Calculated properties

SnFeAg2S4 (I-4, tetragonal) by DFT (r2SCAN) → energy of formation -0.39 eV/atom; vs measured: SnFeAg2S4 (I-42m): formation enthalpy = -322.1 kJ/mol (298 K, solid-state EMF)